DFT results

Ba2Pd2Ag15 (R-3m) by r²SCAN -> real dielectric function ε1(633 nm) -11, ε2 at 633 nm 9.2
Bi2MgSnO6 (P21/c) by r²SCAN -> minimum Sn–O interatomic distance 2.07 Å, minimum Mg–O interatomic distance 2.10 Å, minimum Bi–O interatomic distance 2.24 Å
HfCoNiCu (Pmmm) by r²SCAN -> plasma frequency 2.52 eV, root-mean-square Fermi velocity 4.69 ×10⁵ m/s, ρ0 × λ 43.9 ×10⁻¹⁶ Ω m², lowest plasma frequency ωp 2.19 eV, plasma frequency along the direction where it is highest 2.69 eV, product of resistivity and electron mean free path along the most favourable axis 39.7 ×10⁻¹⁶ Ω m²
PoI2Br6 (C2/c) by r2SCAN+rVV10 -> electric field gradient (EFG) Vzz at polonium nuclei 20.1 ×10²¹ V/m², η of the EFG at Po 0.68, electric field gradient (EFG) Vzz at iodine nuclei 176 ×10²¹ V/m², η of the EFG at I 0.00, I quadrupolar coupling magnitude 2928 MHz, maximum iodine nuclear quadrupole resonance (NQR) frequency 878 MHz
Cu3AsS4 (P-43m) by r²SCAN -> Cu 3d contribution to N(EF) in states per eV per Cu atom 0.25, As 4s contribution to N(EF) in states per eV per As atom 0.076, As 4p contribution to N(EF) in states per eV per As atom 0.035, S 3p contribution to N(EF) in states per eV per S atom 0.25
C13H16N2O5 (P-1) by r2SCAN+rVV10 shifted to the HSE06 gap -> 589 nm index of refraction with vibration direction approximately normal to (100) 1.60, n (λ = 589 nm, E at 41° to b) 1.81, refractive index at 32° from [001] at a wavelength of 589 nm 1.93
Pt3AgB (R-3m) by r²SCAN -> average Bader charge of Pt -0.27 e, average Bader charge of Ag 0.28 e, average Bader charge of B 0.52 e
Hf6RhZn5 (Immm) by r²SCAN -> real dielectric function ε1(633 nm) 1.9, ε2 at 633 nm 22
BaFe2GeN2 (P21/m) by r²SCAN -> plasma frequency 0.97 eV, root-mean-square Fermi velocity 1.64 ×10⁵ m/s, ρ0 × λ 94.0 ×10⁻¹⁶ Ω m², lowest plasma frequency ωp 0.39 eV, plasma frequency along the direction where it is highest 1.46 eV, product of resistivity and electron mean free path along the most favourable axis 45.2 ×10⁻¹⁶ Ω m²
SrAgF6 (R-3m) by r²SCAN -> real dielectric function ε1(633 nm) 4.8, ε2 at 633 nm 0.61
Na4Ga3Ge3O12Cl (P-43n) by r2SCAN shifted to the HSE06 gap -> threshold energy for direct absorption of 10 per micrometer 6.04 eV, optical absorption coefficient for vertical transitions at a wavelength of 589 nm 0.00 per μm, maximum theoretical PV efficiency for a 0.5-micrometer-thick absorber (direct absorption only) 0.0 %
Mg7In2Ga (P3m1) by r²SCAN -> absorptive part of the interband relative permittivity at 3 eV 12, absorptive part of the interband relative permittivity at 5 eV 1.8
Sr2PdAgP2 (P-6m2) by r²SCAN -> formation energy -1.00 eV/atom
CoCO3 (R-3c) by r2SCAN+U -> C11 267 GPa, C12 113 GPa, C13 83.7 GPa, C33 160 GPa, C44 54.4 GPa, C14 17.7 GPa
LaV2Fe9 (R-3m) by r²SCAN -> net magnetic moment μ 1.34 μB per atom
La6IrGe2 (P-62m) by r²SCAN -> calculated band gap 0.00 eV
YMo2SiC (Cmcm) by r²SCAN -> C11 188 GPa, C12 164 GPa, C13 121 GPa, C22 324 GPa, C23 140 GPa, C33 299 GPa
KAsP2O8 (R-3) by r²SCAN -> mean atomic volume 13.0 Å³ per atom
Cs5Cu3I2Cl6 (Cmcm) by r2SCAN+rVV10 -> calculated Eg^dir (with SOC) 2.63 eV; vs experiment: optical gap = 3.74 eV (orthorhombic, 1D chain structure, single crystal, optical measurement)
kyawthuite (BiSbO4) (C2/c) by r²SCAN -> Sb quadrupolar coupling magnitude 103 MHz, maximum antimony nuclear quadrupole resonance (NQR) frequency 28.9 MHz
Rb2BaCdBi2 (Pmc21) by HSE06 -> calculated minimum direct energy gap 0.20 eV, calculated energy gap including spin-orbit interaction 0.00 eV
CsSrUBr6 (P-31c) by r2SCAN+U -> Sr quadrupolar coupling magnitude 5.20 MHz, maximum strontium nuclear quadrupole resonance (NQR) frequency 0.867 MHz, electric field gradient (EFG) Vzz at bromine nuclei -6.16 ×10²¹ V/m², η of the EFG at Br 0.85, Br quadrupolar coupling magnitude 46.0 MHz, maximum bromine nuclear quadrupole resonance (NQR) frequency 25.6 MHz
K2Hg7 (P-3m1) by r²SCAN -> R at λ = 450 nm 48 %, R at λ = 550 nm 43 %, R at λ = 633 nm 40 %, R at λ = 650 nm 39 %
CaMgInSn (Pmmm) by r²SCAN -> CIELAB lightness L* 87, redness (a*) 1, b* 3, C*ab 3